Zn$_2$GeO$_4$ [#121] by PBEsol => calculated smallest direct gap 2.103 eV; vs observed: Zn2GeO4 (R-3): band gap = 4.9 eV (300 K)
Na$_2$AgSn [#216] by LDA => density of states within about 0.2 eV of the Fermi level 0.370 states/eV per atom, mean Fermi velocity 7.322 10⁵ m/s, shear modulus (Hill average) 19.28 GPa, Young's modulus (Hill average) 50.39 GPa, elastic constant C11 57.35 GPa, elastic constant C12 36.56 GPa
AlN [P42/mnm], at 6 GPa by PET-OMat-S+D3(BJ) (machine-learned potential) => mean lattice thermal conductivity at 300 K 233.5 W/(m K), lattice thermal conductivity across the c axis at 300 K 199.5 W/(m K), lattice thermal conductivity along the c axis at 300 K 301.6 W/(m K), mean lattice thermal conductivity at 300 K with a single isotope of each element 233.8 W/(m K); vs observed: AlN (P63mc) at ambient pressure: thermal conductivity = 170 W/(m K) (manufacturer's data), thermal conductivity = 180 W/(m K) (ceramic, sintered); AlN (phase not stated) at ambient pressure: thermal conductivity = 254 W/(m K) (ceramic, 293 K, sintered 24 h at 1900 C with Y2O3, grain boundary phase eliminated, 0.04 wt% O, laser flash)
Ga$_2$Al$_2$P$_3$Sb [#5], at a pressure of 3 GPa by PBEsol => lowest optical phonon at the zone centre (negative if imaginary) 81.65 cm⁻¹
NaMnSb [#129] by HLE17 => largest spin moment on one atom 4.385 μB; vs observed: ordered moment = 4.08 μB (for Mn, at 24 K, by neutron diffraction)
KTlPb2Cl6 [R3], +3% biaxial strain in the (10-10) plane by PBEsol => energy relative to the unstrained cell 3.679 meV/atom, mean in-plane stress, positive in tension 0.617 GPa
YZnCuSi$_2$ [#119] by HSE06 => lowest optical phonon at the zone centre (negative if imaginary) 67.46 cm⁻¹
In$_2$GaAsSb$_2$ [#44] by PET-MAD-S 1.6 (machine-learned potential) => bulk modulus 48 GPa
Cd$_4$ZnTe$_5$ [#119] by PET-OMat-S+D3(BJ) (machine-learned potential) => formation energy -0.35 eV per atom
antiperovskite Mn$_3$PtN [#221] by PBEsol (remark: not the ground state) => magnetic moment 1.44 μB per atom
Tl$_2$At$_3$ [#141] by PBEsol => formation energy -0.54 eV per atom
B2 NiMn [Pm-3m], +4.5% uniaxial strain along [111], other dimensions held by PBEsol => magnetic moment 2.17 μB per atom